Formula, Space group, System, Method, Remark, Result, observed
Ni2In-type MnFeGe, "P6₃/mmc, hexagonal", -, WC, -, density of states within about 0.2 eV of the Fermi level 1.237 states/eV per atom; spin polarisation near the Fermi level -33.36 %; largest spin moment on one atom 2.679 μB, -
TiZrCN, "R3m, rhombohedral", -, r²SCAN, -, lattice constant a 3.169 Å; lattice constant c 15.50 Å; density 6.100 g/cm³; mean distance to the nearest neighbour 2.214 Å; shortest distance from C to its first shell of neighbours 2.180 Å; longest distance from C to its first shell of neighbours 2.286 Å, -
Sc₂Ti₂MoAl₃, "I4̄m2, tetragonal", -, PBEsol, -, formation energy -0.35 eV/atom, -
silver tantalate, "C2/m, monoclinic", at 3 GPa, r²SCAN, -, volume 12.9 Å³/atom, AgTaO3 (R3c) at ambient pressure: volume 12.10 Å³/atom (diffraction)
CoAg, "R3̄m, rhombohedral", magnetic moments reversed on every other (101̄1) plane, PBEsol, -, volume 13.7 Å³/atom, -
AlSiSb, "P3m1, trigonal", "(112̄0) plane strained biaxially by +3%, remaining dimensions unchanged", M06-2X, -, theoretical band gap 2.19 eV, -
Li₂ThN₂, "P3̄m1, trigonal", -, r²SCAN, -, elastic constant C33 190.4 GPa; elastic constant C44 58.40 GPa; Poisson's ratio (Hill average) 0.270; longitudinal speed of sound in a polycrystal 5.431 km/s; transverse speed of sound in a polycrystal 3.047 km/s; elastic Debye temperature 429.4 K, -
cadmium germanium phosphide chalcopyrite, -, -, HLE17, -, theoretical smallest direct gap 1.114 eV, band gap 1.8 eV
ordered Hf₀.₅Ti₀.₅Te₂, "P2/m, monoclinic", -, r2SCAN+rVV10, -, volume 29.1 Å³/atom, -
ordered In₀.₂₅Sc₀.₂₅Al₀.₅N, "I4̄m2, tetragonal", -, PBEsol, -, formation energy -1.03 eV/atom, -
Cu₂InGa₄, "C2/m, monoclinic", (100) in-plane biaxial strain of -3%, r²SCAN, -, longest distance from Ga to its first shell of neighbours 3.121 Å; strain normal to the (100) plane 3.018 %, -
ordered Ga₀.₇₅Al₀.₂₅P₀.₂₅As₀.₇₅, "P3m1, trigonal", (101̄0) in-plane biaxial strain of +1%, B3PW91, -, theoretical smallest direct gap 1.982 eV, -
Cr, Fm-3m, -, r²SCAN, -, density 7.492 g/cm³; mean distance to the nearest neighbour 2.535 Å; lattice constant a 3.586 Å; shortest distance from Cr to another atom 2.535 Å, "a = 3.68 Å (diffraction); Cr (bcc, Im-3m): density 7.1 g/cm³ (293 K)"
NbRh₂, "I4/mmm, tetragonal", -, HSE06, -, density of states within about 0.2 eV of the Fermi level 0.597 states/eV per atom; mean Fermi velocity 7.123 10⁵ m/s; shear modulus (Hill average) 83.16 GPa; Young's modulus (Hill average) 223.9 GPa; elastic constant C11 393.0 GPa; elastic constant C12 137.5 GPa, -
SrAg₂SnS₃Se, "P1, triclinic", -, r²SCAN, -, median energy of the optical transitions 5.307 eV, -
SrBi₂TiO₆, "R3, rhombohedral", -, HSE06, -, theoretical smallest direct gap 4.168 eV; hole mass (harmonic mean over directions) 2.811 m_e, -
La₂Y₄Au₄ZnAgIn₆, "Imm2, orthorhombic", -, HISS, -, density of states within about 0.4 eV of the Fermi level 0.342 states/eV per atom, -
BeZn₃S₂Se₂, "R3m, rhombohedral", -, GW (G₀W₀@r2SCAN), -, theoretical band gap 3.29 eV, -
W₂S₃, "P2₁/m, monoclinic", (001) in-plane biaxial strain of +0.5%, GFN1-xTB (tight binding), -, volume 17.2 Å³/atom, -
C₃₀H₃₆Br₂N₂O₄, "P1̄, triclinic", -, HSE06+D3, -, theoretical band gap 2.68 eV, -
Fr₂HfCl₆, "P3̄m1, trigonal", -, SG4, -, volume 32.6 Å³/atom, -
Cr₂AlN, "P6₃/mmc, hexagonal", -, AM05+SOC, -, "density of states within about 0.2 eV of the Fermi level 1.140 states/eV per atom; largest spin moment on one atom 1.281 μB; largest orbital moment on one atom, in size 0.005 μB", -
RbKNaSb, "P6₃mc, hexagonal", -, DSH+SOC, -, theoretical band gap 1.12 eV, -
FeCuSb₂O₆, "R3, rhombohedral", lattice parameters set to FeCuBi₂O₆ values, PBEsol, "doubtful: the cells may be in different spin or electronic states, so their differences needn't come from the stated change", reflectance at 589 nm 27.80 %; refractive index at 589 nm 2.564; extinction coefficient at 589 nm 1.226; refractive index at 193 nm 1.745; extinction coefficient at 193 nm 1.187, -
CeNi₂P₂, "I4/mmm, tetragonal", (100) in-plane biaxial strain of -0.8%, PBEsol, -, "energy relative to the unstrained cell 1.704 meV/atom; mean in-plane stress, positive in tension -2.489 GPa", -
ordered Ga₀.₆₂₅Al₀.₃₇₅As, "R3m, rhombohedral", R3m atomic arrangement with 38% mixed pairs, HSE06, doubtful: the cell may not be fully relaxed, theoretical smallest direct gap 1.622 eV, -
CaMgZn₂Se₄, "P1, triclinic", -, r²SCAN, -, volume 26.8 Å³/atom, -
La2LuAlO6, I4/m, -, HSE06+BSE, -, reflectance at 589 nm 12.55 %; refractive index at 589 nm 2.097, -
InGa2TeSe2, P3m1, -, HSE06+D3, -, lattice constant a 3.955 Å; lattice constant c 25.35 Å; density 5.221 g/cm³; mean distance to the nearest neighbour 2.568 Å; shortest distance from Se to its first shell of neighbours 2.518 Å; longest distance from Se to its first shell of neighbours 2.621 Å, -
Ti₂MnPt₂CuAl₂, "P4̄m2, tetragonal", -, r²SCAN, -, lowest optical phonon at the zone centre (negative if imaginary) 83.78 cm⁻¹, -
Y₂ScAlO₆, "R3̄, rhombohedral", -, PBEsol, -, volume 11.2 Å³/atom, -
Ti₈Rh, "I4/mmm, tetragonal", -, GFN1-xTB (tight binding), -, volume 16.8 Å³/atom, -